DFT results

intermetallic TiWCo3Al3 (R-3m, rhombohedral); r2SCAN; net magnetic moment μ: 0.6 μB per atom
Zr2GeO6 (P-3m1); PW91+U; directionally averaged hole effective mass (harmonic mean): 1.098 m_0
ZrPtP2Cl2 (P2/m, monoclinic); PBEsol; calculated bandgap: 0.0 eV
CaF2-type cobalt disilicide; PET-OMAD-S (machine-learned potential); atomic volume: 12 A^3/atom; vs expt.: volume = 12.87 Å³/atom (diffraction)